DFT results

GeF2 (Fm-3m); hybrid DFT (HSE06); computed direct gap Eg,dir: 5.448 eV
CoZnO2 (P3m1), biaxially strained by -2.4% in the (0001) plane; DFT (PBEsol); lattice constant a: 3.110 Å; c: 16.07 Å; density: 5.786 g/cm³; average nearest-neighbor distance ⟨dNN⟩: 1.935 Å; minimum first-shell distance around Co: 1.905 Å; maximum distance from Co to its first-shell neighbors: 1.953 Å
GaAlN2 (P4/mmm); GW (G0W0 from PBE); computed bandgap energy: 1.72 eV
KBiO2 (C2/c); DFT (PBE); lattice constant a: 7.946 Å; b: 8.245 Å; c: 6.077 Å; density: 5.715 g/cm³; average nearest-neighbor distance ⟨dNN⟩: 2.268 Å; cell angle beta (conventional cell): 125.2 deg; vs experiment: a = 7.831, b = 7.909, c = 5.969 Å (single crystal, single-crystal diffraction, on the paper's own axes)
wurtzite GaAs; hybrid DFT (HSE06); computed bandgap energy: 1.41 eV; vs experiment: GaAs (F-43m): band gap = 1.43 eV (bulk)
TaNiAl2 (I-4m2); DFT (LDA); N(E) within ~0.2 eV of EF: 0.751 states/eV per atom; mean magnitude of the group velocity on the Fermi surface: 3.194 10⁵ m/s
NbOCl3 (P42/mnm), at p = 4.5 GPa; r²SCAN+D3(BJ); hole eff. mass (directional harmonic avg.): 1.219 mₑ
Al3AsSb2 (P3m1); PET-OMat-S (machine-learned potential); Hill-averaged shear modulus GH: 30.29 GPa; VRH Young's modulus: 76.28 GPa; C11: 95.29 GPa; C12: 35.90 GPa; C13: 24.70 GPa; C33: 114.4 GPa
LiAuTaBr6 (R3); rev-vdW-DF2; average volume per atom: 27.0 Å³/atom
WMoS4, sheet, biaxial in-plane strain ε = +1%; Stillinger-Weber (force field); energy relative to the unstrained structure: 2.500 meV/atom; average in-plane stress (tensile positive): 1.383 N/m
CdBe3SeTe3 (Pmm2); DFT (PBEsol); computed direct gap Eg,dir: 2.051 eV
Mg4SeTe3 (P3m1), biaxially strained by -1.5% in the (0001) plane; PW91; average volume per atom: 32.4 Å³/atom
TaPtS4, sheet, +1.5% biaxial strain in its plane; DFT (PBE); average nearest-neighbor distance ⟨dNN⟩: 2.445 Å; thickness d from the bottommost to the topmost atom: 2.771 Å; minimum first-shell distance around S: 2.441 Å; maximum distance from S to its first-shell neighbors: 2.503 Å
MgHg2ZnO4 (Pmmm), at p = 16 GPa; DFT (r2SCAN); lattice constant a: 3.203 Å; b: 4.491 Å; c: 6.390 Å; density: 10.02 g/cm³; average nearest-neighbor distance ⟨dNN⟩: 2.244 Å; minimum first-shell distance around Mg: 2.240 Å
Ti4Pt3NiSi8 (Pm); DFT (PBEsol) (remark: doubtful: it includes the strain energy of another functional's geometry); E_f: -0.55 eV per atom
cubic perovskite CsTlCl3 (Fm-3m); DFT (LDA); average volume per atom: 31.6 Å³/atom
CdZnAs4 (F222); DFT (r2SCAN); lowest zone-center optical phonon frequency (negative if imaginary): 48.91 cm⁻¹
Al4PAs3 (Cm), at the lattice parameters of Ga4PAs3; AM05; computed direct gap Eg,dir: 1.717 eV
In3Ga5Se8, sheet, biaxial in-plane strain ε = +1%; HSE06@PBE; computed direct gap Eg,dir: 2.544 eV
SbNbSe4 (P-6m2), at the lattice parameters of SbNbS4; DFT (PBE); computed bandgap energy: 0.00 eV
Ta3Nb3Ge2 (R32), +1.5% uniaxial strain parallel to [0001]; DFT (PBEsol); lattice constant a: 7.188 Å; c: 8.985 Å; density: 11.98 g/cm³; average nearest-neighbor distance ⟨dNN⟩: 2.633 Å; minimum first-shell distance around Nb: 2.559 Å; maximum distance from Nb to its first-shell neighbors: 3.173 Å
Mg6SnZnSe8 (C2/m); DFT (LDA); E_f: -0.98 eV per atom
Ba4Bi3 (I-43d), biaxially strained by +0.75% in the (111) plane; DFT (r2SCAN); energy relative to the unstrained structure: 0.486 meV/atom; direction-averaged in-plane stress σip (positive for tension): 0.293 GPa
Be3PBi (Pmm2); DFT (PBE); lattice constant a: 3.664 Å; b: 3.859 Å; c: 5.826 Å; density: 5.382 g/cm³; average nearest-neighbor distance ⟨dNN⟩: 2.285 Å